Calculated properties

Compound; Space group; Case; Method; Remark; Result; measured
ZnMgSiO₄; Cm; -; DFT (r2SCAN); -; "optical absorption threshold at 10 per micron 4.997 eV; spectral reflectance at 589 nm 8.415 %; index of refraction at 589 nm 1.817; k (589 nm) 0.000; index of refraction at 193 nm 1.973; k (193 nm) 0.314"; -
hexagonal TaB₂; -; +2.4% uniaxial deformation along [112̄0]; DFT (r2SCAN); -; mean atomic volume 9 Å3/atom; unstrained TaB2 (P6/mmm): volume 8.90 Å³/atom (diffraction)
VTiS₂; P3̄1m; -; MACE-MPA-0 (machine-learned potential); -; formation energy from the elements -1.1 eV atom⁻¹; -
MoWLu₂; P4mm; (100)-plane biaxial strain: -2%; DFT (r2SCAN); -; "c-axis lattice parameter 7.851 Å; density ρ 12.52 g/cm^3; ⟨d_NN⟩ 2.825 Å; minimum distance from Lu to its nearest neighbors 2.961 Å; maximum first-shell Lu–neighbour separation r_max 3.580 Å; strain perpendicular to the (100) plane 0.864 %"; -
MgCd2Te3; C222; C222 order with 27% unlike pairs; TASK; -; computed energy gap 2.0 eV; -
NbC; P6̄m2; -0.8% uniaxial deformation along [0001]; hybrid DFT (HSE06); -; density of states within about 0.2 eV of the Fermi energy 0.594 states/eV per atom; -
Ag₂NiPd₉; P4/mmm; (001)-plane biaxial strain: -3%; MACE-MPA-0 (machine-learned potential); -; "energy relative to the unstrained structure 12.48 meV per atom; avg. in-plane stress (+ = tension) -4.729 GPa"; -
NbHfSe₂Te₂; C2/m; -; PBEsol+DMFT; -; "highest long-lived on-site d-electron moment in the paramagnetic (PM) phase 0.284 μB; largest instantaneous d-shell magnetic moment 1.759 μB; quasiparticle mass enhancement 1/Z 1.151"; -
Ti₅Ge; P6̄2m; -; RPA@r2SCAN; -; formation energy from the elements -0.2 eV atom⁻¹; -
Pt2NiCu9; Cmmm; +4.5% biaxial strain in the (001) plane; DFT (r2SCAN); -; "density of states within about 0.4 eV of the Fermi energy 0.495 states/eV per atom; energy relative to the unstrained structure 14.03 meV per atom; avg. in-plane stress (+ = tension) 3.635 GPa"; -
Cd₂As₂O₇; P1̄; -; PBE0-1/3; -; computed energy gap 5.2 eV; -
TaBiCa₂O₆; Amm2; -; DFT (PBEsol); -; mean atomic volume 21 Å3/atom; -
SnAu₂SrSe₄; I222; -; DFT (r2SCAN); -; electron effective mass m* 0.41 mₑ; -
MgCd₄S₄Te; Imm2; -; DFT (r2SCAN); without LO-TO splitting; maximum zone-center phonon frequency (no LO-TO splitting) 338 1/cm; -
Al₄NiPtCu₂; Fmm2; -; DFT (r2SCAN); -; "density of states within about 0.4 eV of the Fermi energy 0.231 states/eV per atom; E − E(P4/mmm ordering) -12.10 meV per atom"; -
Al₃Ga₄P₃As₄; Imm2; -; SevenNet-0 (machine-learned potential); -; lowest q = 0 optical phonon frequency ν_opt (minus sign if imaginary) 48.44 1/cm; -